Calculated properties

sodium hexafluoroiridate(IV) [P3̄1m, #162]
functional: r²SCAN+rVV10
computed bandgap energy: 0.46 eV

Ti4W5 [P-3m1], -1% biaxial strain in the (10-10) plane
functional: HSE06 hybrid DFT
computed bandgap energy: 0.00 eV

Ca2Rh3Pt [R-3m]
functional: r2SCAN meta-GGA
computed bandgap energy: 0.00 eV

C₂H₆Cl₅TaSe [Cmc2₁, #36]
functional: r²SCAN+rVV10
computed bandgap energy: 2.49 eV

Mg₃SSe₂ [P3m1, #156]
functional: TPSS
computed bandgap energy: 3.01 eV

manganese aluminum boride MAB phase [Cmmm, #65], +1% uniaxial strain parallel to [001]
functional: HSE06 hybrid DFT
computed bandgap energy: 0.00 eV
experiment: unstrained Mn2AlB2 (Cmmm): band gap = 0 eV (metallic, no gap)

LaNiGa₅ [P4/mmm, #123]
functional: DFT (PBEsol)
computed bandgap energy: 0.00 eV

Cr₄AlGa [P4/nmm, #129]
functional: HSE12s
computed bandgap energy: 0.00 eV

Ag₂CdCa₃Ga₂S₈ [P1, #1], at 8 gigapascals
functional: r2SCAN meta-GGA
computed bandgap energy: 2.42 eV

U3O8 [P-62m]
functional: LDA+U
remark: doubtful
computed bandgap energy: 0.00 eV
experiment: U3O8 (Amm2): band gap = 1.89 eV (film, UV-vis spectroscopy)

Ti3Te4 [C2/m], on the lattice of Ga3Te4
functional: PBEsol+DMFT
computed bandgap energy: 0.00 eV

FeCo₂Al₃ [P4/mmm, #123]
functional: r2SCAN meta-GGA
computed bandgap energy: 0.00 eV

Ta₆W₅Nb [Immm, #71], biaxially strained by -1.5% in the (001) plane
functional: r2SCAN meta-GGA
computed bandgap energy: 0.00 eV

MgAgAlSe₃ [Cm, #8], -3% uniaxial strain parallel to [010]
functional: GW (G0W0@HSE06)
computed bandgap energy: 2.37 eV

C₁₆H₈N₂ [P1̄, #2]
functional: r²SCANh
computed bandgap energy: 2.15 eV

Sc2SbS [R-3m]
functional: optB88-vdW
computed bandgap energy: 0.00 eV

MoRu3Ni2 [Amm2], +2% uniaxial strain along [100], other dimensions held
functional: HISS
computed bandgap energy: 0.00 eV

HgGeTe [C2/m, #12], at 1.5 gigapascals
functional: AM05
computed bandgap energy: 0.00 eV

B₆PAs₃Sb₂ [P3m1, #156]
functional: DFT-LDA
computed bandgap energy: 0.44 eV

6H hexagonal perovskite Ba₃SrTa₂O₉, at 6 gigapascals
functional: HSE06 hybrid DFT
computed bandgap energy: 5.71 eV

Sc₆Zr₃SO₂ [C2/m, #12], +6.75% [001]/[010] shear strain
functional: HSE06 hybrid DFT
computed bandgap energy: 0.00 eV

In2Zr2Se3S3 [Pm], +3% biaxial strain in the (001) plane
functional: HSE06 hybrid DFT
computed bandgap energy: 0.00 eV

Ba₃CaO₄ [Cmmm, #65]
functional: HSE06 hybrid DFT
computed bandgap energy: 3.20 eV

Hg₂Cd₂S₂TeSe [P1, #1]
functional: N12
computed bandgap energy: 0.00 eV